DFT results

According to HSE06@PBE, CsSrCl3 [Cmcm] (-0.75% biaxial strain in the (100) plane) has a theoretical smallest direct gap of 6.835 eV.

At the r2SCAN level, BaAlBO3F2 [P-62c, no. 190] (+0.75% [0001] uniaxial strain) shows a volume of 12.1 Å³/atom. Experiment gives unstrained BaAlBO3F2 (P63/m) a volume of 12.12 Å³/atom (diffraction).

According to PBE+U, MnCo4O5 [P3m1, no. 156] has a formation energy of -1.41 eV/atom.

At the HSE06@PBE level, Sb2O3 [Pccn] (+3% biaxial strain in the (001) plane) shows a theoretical smallest direct gap of 3.170 eV. When Sb2O3 (Pccn) is measured, the optical gap is 3.32 eV (taking the transition as direct, at an unstated temperature, by diffuse reflectance, on a powder).